C7H8N6O2S (P-1): calculated and measured properties

### Volume
| source | value | notes |
|---|---|---|
| experiment | 10.57 Å³/atom | 296 K, diffraction |
| r²SCAN+rVV10 | 9.85 Å³/atom | calculated |